Simulation summary

crystal & space group & experiment & theory & remark & energy of formation [eV per atom] \\
\hline
Y3ZrN4 & No. 65 & - & DFT-HSE06 & doubtful: it includes the strain energy of another functional's geometry & -1.85 \\
Ag2MgGeS2Te2 & No. 42 & - & DFT (LDA) & doubtful: it includes the strain energy of another functional's geometry & -0.34 \\
CaNi2B2 & No. 15 & - & MACE-MPA-0 (machine-learned potential) & - & -0.38 \\
ScAg5Si & No. 123 & - & DFT (LDA) & - & 0.00 \\
CaSiN2 & No. 122 & - & DFT-r2SCAN & - & -1.47 \\
SrMn2P2 & No. 164 & - & DFT-HSE06 & doubtful: it relaxed to a cell whose proportions differ from the given one's by over 8% & -0.88 \\
MgScCu2 & No. 225 & - & DFT-PBEsol & - & -0.20 \\
Ti6HfNb2In3 & No. 65 & - & MACE-MPA-0 (machine-learned potential) & - & -0.14 \\
tetragonal YC2 & - & formation enthalpy = -90.9 kJ/mol, or -0.314 eV per atom (give or take 0.059, at 298 K, by Knudsen effusion mass spectrometry) & DFT-r2SCAN & - & -0.45 \\
In4AlP4Sb & R3m & - & DFT-r2SCAN & - & -0.35 \\
MgCdSe2 & Pmn21 & - & LAK & doubtful: it includes the strain energy of another functional's geometry & -1.00 \\
AlGa4Sb2As3 & Cm & - & DFT-PBEsol & - & -0.23 \\
Cd4SSeTe2 & No. 38 & - & DFT-r2SCAN & - & -0.65 \\
Ca3AlO & No. 221 & - & TM & - & -1.30 \\
K2MgC2O6 & No. 166 & - & DFT-r2SCAN & - & -2.09 \\
Ni2CuIn & No. 225 & - & DFT (LDA) & - & -0.09 \\
Sc2AsO & R-3m & - & DFT (LDA) & - & -2.22 \\
CuInSTe & No. 24 & - & N12 & - & -0.28 \\
Hf2SiGeO8 & I-4m2 & - & r2SCAN+D3(BJ) & - & -3.16 \\
InCdBiCl6 & No. 149 & - & r2SCAN+SOC & - & -1.14 \\
AuS2I & No. 20 & - & r2SCAN+D3(BJ) & - & -0.15 \\
La2Ni & No. 140 & - & PET-OMat-S (machine-learned potential) & - & -0.18 \\
SrNiMn2 & No. 160 & - & DFT-r2SCAN & not the ground state & 0.07 \\
RuPt2Li & No. 123 & - & optPBE-vdW & - & -0.21 \\